1. tetragonal C<sub>2</sub>Mn<sub>6</sub>SnZn (P4/mmm): GGA-PBEsol mean density of states in a window of roughly ±0.2 eV centred on E<sub>F</sub> 0.803 states/eV per atom, spin polarization around the Fermi energy -37.22 %, largest single-site spin moment (m<sub>max</sub>) 1.742 Bohr magnetons
2. bcc elemental tantalum: PW91 mean density of states in a window of roughly ±0.2 eV centred on E<sub>F</sub> 1.364 states/eV per atom, mean carrier speed at the Fermi energy 5.847 10⁵ m/s
3. NbTe<sub>4</sub>W, free-standing 2D crystal, ε<sub>biax</sub> = +3% in plane: GGA-PBE lowest optical-branch frequency at the BZ center (negative for an imaginary mode) 65.94 cm⁻¹
4. trigonal ordered KSnAs<sub>0.5</sub>Sb<sub>0.5</sub> (P3m1), [1-100] axis strained uniaxially by -2%: GGA-PBE average Poisson strain 0.548 %
5. hexagonal molybdenum monophosphide (P6<sub>3</sub>/mmc): rev-vdW-DF2 mean density of states in a window of roughly ±0.4 eV centred on E<sub>F</sub> 0.440 states/eV per atom
6. Na (Im-3m): GGA-PBEsol volume 36.3 Å3/atom [measured: volume 39.49 Å³/atom (293 K, diffraction)]
7. orthorhombic O<sub>7</sub>Sn<sub>4</sub>Te (Pmm2), cell parameters taken from Zr<sub>4</sub>O<sub>7</sub>Te: GGA-PBE mean density of states in a window of roughly ±0.4 eV centred on E<sub>F</sub> 0.138 states/eV per atom
8. trigonal Cu<sub>6</sub>Se<sub>5</sub>Te (P3m1), under biaxial strain of -1% in the (0001) plane: GGA-PBE (remark: doubtful: the k-mesh, or the interpolation on it, may be too coarse) mean density of states in a window of roughly ±0.4 eV centred on E<sub>F</sub> 0.354 states/eV per atom
9. trigonal ordered Sn<sub>0.375</sub>Ge<sub>0.375</sub>Si<sub>0.25</sub> (P3m1), under biaxial strain of +1% in the (11-20) plane: GGA-PBEsol volume 26.6 Å3/atom
10. trigonal Al<sub>6</sub>AsN<sub>3</sub>P<sub>2</sub> (P3m1), cell parameters taken from Ga<sub>6</sub>N<sub>3</sub>P<sub>2</sub>As: r²SCAN computed band gap 0.00 eV
11. monoclinic Ag<sub>3</sub>CuNi<sub>2</sub>Sn<sub>2</sub> (Pm), under biaxial strain of +2% in the (001) plane: GGA-PBEsol computed band gap 0.00 eV
12. hexagonal CeNi<sub>5</sub> (P6/mmm), relaxed at 12 GPa starting from Imm2: r²SCAN mean density of states in a window of roughly ±0.4 eV centred on E<sub>F</sub> 0.939 states/eV per atom, spin polarization around the Fermi energy -38.10 %, largest single-site spin moment (m<sub>max</sub>) 0.362 Bohr magnetons
13. cubic perovskite cesium metaniobate: GGA-PBEsol formation energy -2.37 eV/atom
14. monoclinic lanthanum yttriate (P2<sub>1</sub>/m): GGA-PBEsol volume 14.6 Å3/atom
15. monoclinic LiS<sub>4</sub>Zr<sub>2</sub> (C2/m): MS2 mean density of states in a window of roughly ±0.2 eV centred on E<sub>F</sub> 0.342 states/eV per atom
16. rhombohedral In<sub>6</sub>O<sub>12</sub>W (R-3), [1-100] axis strained uniaxially by -1%: GGA-PBEsol volume 12.2 Å3/atom [measured: unstrained In6O12W (R-3): volume 12.19 Å³/atom (diffraction)]
17. tetragonal ordered Mg<sub>0.2</sub>Cd<sub>0.8</sub>Ag (P4/mmm), -3% (110) biaxial strain, out-of-plane dimension fixed: r²SCAN computed band gap 0.00 eV
18. monoclinic Al<sub>2</sub>Co<sub>2</sub>TiW (Pm): EAM (force field) bulk modulus B 145 GPa
19. orthorhombic FeMoNi<sub>2</sub> (Pmmm): revTPSS net magnetization 0.00 μB/atom
20. orthorhombic ordered Zr<sub>0.25</sub>Ti<sub>0.75</sub>Si (Pmmm), [100] axis strained uniaxially by +2%: WC computed band gap 0.00 eV
21. orthorhombic B<sub>6</sub>CoFe<sub>2</sub>Ni<sub>3</sub> (Amm2), under biaxial strain of -1.5% in the (010) plane: revTPSS net magnetization 0.23 μB/atom
22. tetragonal magnesium titanium trioxide (I4/mcm), cell parameters taken from MgHfO<sub>3</sub>: LDA computed smallest direct gap 2.078 eV [measured: unstrained MgTiO3 (R-3): band gap 3.7 eV (298 K)]
23. orthorhombic Al<sub>4</sub>Co<sub>6</sub>HfTa (Pmm2): GGA-PBE mean density of states in a window of roughly ±0.4 eV centred on E<sub>F</sub> 0.513 states/eV per atom, spin polarization around the Fermi energy 23.61 %, largest single-site spin moment (m<sub>max</sub>) 0.607 Bohr magnetons
24. SiGe2N4 (I-42d), -0.5% biaxial strain in the (001) plane: GGA-PBEsol lattice strain perpendicular to the (001) planes 0.562 %